PbSiGe2 (space group P3m1, #156), (0001) plane strained biaxially by +3% | DFT-PBEsol | volume 27.0 Å³ per atom
scandium tantalate (space group P-4m2, #115) | PW91 | volume 10.8 Å³ per atom
ordered Zr0.5Ti0.5Se2 (space group P2/m, #10), (100) plane strained biaxially by +1.2% | PBE+D3(BJ) | volume 22.8 Å³ per atom [lab value: unstrained Zr0.5Ti0.5Se2 (P2/m): volume = 23.13 Å³/atom (diffraction)]
ordered PbHf0.5Ti0.5O3 (space group Pmm2, #25) | DFT-PBEsol | volume 13.4 Å³ per atom
zinc silicon nitride (space group P-6m2, #187) | r2SCAN+rVV10 | volume 11.4 Å³ per atom
zinc-blende cadmium sulphide (space group F-43m, #216), ε_[001] = -1%, uniaxial | DFT-PBEsol | volume 24.8 Å³ per atom [lab value: unstrained CdS (F-43m): volume = 24.81 Å³/atom (diffraction)]
In2SbCl (space group R-3m, #166) | PET-OMAD-S (machine-learned potential) | volume 28.0 Å³ per atom
Sr2FeOsO6 (space group Fm-3m, #225), (111) plane strained biaxially by -1.5% | DFT-PBE | volume 12.3 Å³ per atom
Sc2S2Se (space group P-3m1, #164) | PET-OMat-S+D3(BJ) (machine-learned potential) | volume 26.9 Å³ per atom
arsenolite (As2O3) (space group Fd-3m) | rev-vdW-DF2 | volume 16.3 Å³ per atom [lab value: volume = 16.97 Å³/atom (295 K, diffraction)]
zinc-blende gallium(III) nitride (space group F-43m, #216), (001) plane strained biaxially by +1.6% | MACE-MPA-0 (machine-learned potential) | volume 11.8 Å³ per atom [lab value: unstrained GaN (P63mc): volume = 11.52 Å³/atom (diffraction)]
CoCu (space group P3m1, #156), (0001) plane strained biaxially by -1.5% | DFT-PBE | volume 11.2 Å³ per atom
ordered WS1.25Te0.75 (space group Cm, #8), (100) plane strained biaxially by -3.6% | PBE+D3(BJ) | volume 18.9 Å³ per atom
Zr3CN2 (space group P-3m1, #164), (0001) plane strained biaxially by +1% | SevenNet-0 (machine-learned potential) | volume 12.7 Å³ per atom
ordered Zn0.5Hg0.5Te (space group R3m, #160) | DFT (LDA) | volume 30.5 Å³ per atom
MnFePt3Ni3 (space group P-4m2, #115), (001) plane strained biaxially by +3% | MACE-MPA-0 (machine-learned potential) | volume 13.7 Å³ per atom
RhCo4Ni (space group P3m1), at 2 GPa | PET-OMat-S (machine-learned potential) | volume 11.4 Å³ per atom
TaVWN3 (space group Amm2, #38), pressure: 6 GPa | DFT-PBEsol | volume 9.6 Å³ per atom
ordered Ta0.5Nb0.5P (space group Cm, #8) | DFT-PBEsol | volume 15.6 Å³ per atom
BeZnSeTe (space group P3m1, #156), (0001) plane strained biaxially by -0.75% | DFT-PBE | volume 22.9 Å³ per atom
ScAsO4 (space group I41/a) | MACE-MPA-0 (machine-learned potential) | volume 10.8 Å³ per atom
CsBaBr3 (space group Pnma, #62) | LAK | volume 41.7 Å³ per atom
LiPO2 (space group P3m1, #156) | SevenNet-0+D3(BJ) (machine-learned potential) | volume 11.8 Å³ per atom
LiGa3 (space group Pm-3m, #221) | r2SCAN+D3(BJ)-ATM | volume 15.7 Å³ per atom